Simulation summary

hybrid DFT (HSE06) predicts that Al₅As₄B₂Sb₃ (R3m) has a computed E_gap of 0.00 eV.
DFT (r2SCAN) predicts that intermetallic Hf₄Ru₃Zn (P4/mmm) (pressurized to 4 GPa) has an average volume per atom of 16.7 Å³ per atom.
TM predicts that intermetallic LaFe₄Al₈ (I4/mmm) (-0.75% biaxial strain parallel to (001)) has a magnetization M of 0.45 μB per atom.
DFT-PBEsol gives intermetallic NbCo (Pnma) an average volume per atom of 13.6 Å³ per atom.
DFT (LDA) gives C₁₂H₂₄N₂S₂ (P1̄) (pressurized to 4.5 GPa) a conduction-band effective mass of 2.63 m₀.
hybrid DFT (HSE06) predicts that lithium chromium bromide (Li₂CrBr₄) (C2/m) (+1.6% biaxial (010) strain at constant perpendicular cell length) has a harmonic mean of the directional hole effective masses of 2.739 m₀, a largest local magnetic moment (spin contribution) of 3.743 Bohr magnetons, a strain energy of 1.361 meV/atom and an avg. in-plane stress (+ = tension) of 0.589 GPa.
DFT (r2SCAN) gives cubic cesium lead bromide (-4.5% strain along [001], no Poisson relaxation) a harmonic mean of the directional hole effective masses of 0.148 m₀, a strain energy of 16.09 meV/atom and a uniaxial normal stress (compression negative) of -2.933 GPa. In experiments on unstrained CsPbBr3 (Pnma), the hole mass is 0.26 m_e (angle-resolved photoelectron spectroscopy).
DFT-PBEsol gives intermetallic MnFe₃Co₃Pt (Pmm2) (+0.8% biaxial strain parallel to (010)) an average volume per atom of 11.7 Å³ per atom.
r2SCAN+rVV10 gives intermetallic TaMo₃Ni₂Co₂ (Fmm2) (remark: doubtful: it includes the strain energy of another functional's geometry) a formation energy from the elements of 0.04 eV atom⁻¹.
SevenNet-l3i5+D3(BJ) (machine-learned potential) predicts that AgClO₂Sr₂ (R3̄m) has a formation energy from the elements of -2.15 eV atom⁻¹.
DFT (r2SCAN) predicts that In₄SbSe₃ (I4/mmm) (+0.5% biaxial strain parallel to (001)) has a length of lattice vector a of 5.955 Å, a c-axis lattice parameter of 11.73 Å, a density of 6.531 g/cm3, an average nearest-neighbor distance of 2.918 Å, a minimum distance from Se to its nearest neighbors of 2.880 Å and a longest Se bond length in the first coordination shell of 2.978 Å.
DFT (LDA) predicts that xenon difluoride (I4/mmm) (remark: without LO-TO splitting) has a highest phonon wavenumber at q = 0 (without LO–TO splitting) of 492 cm⁻¹.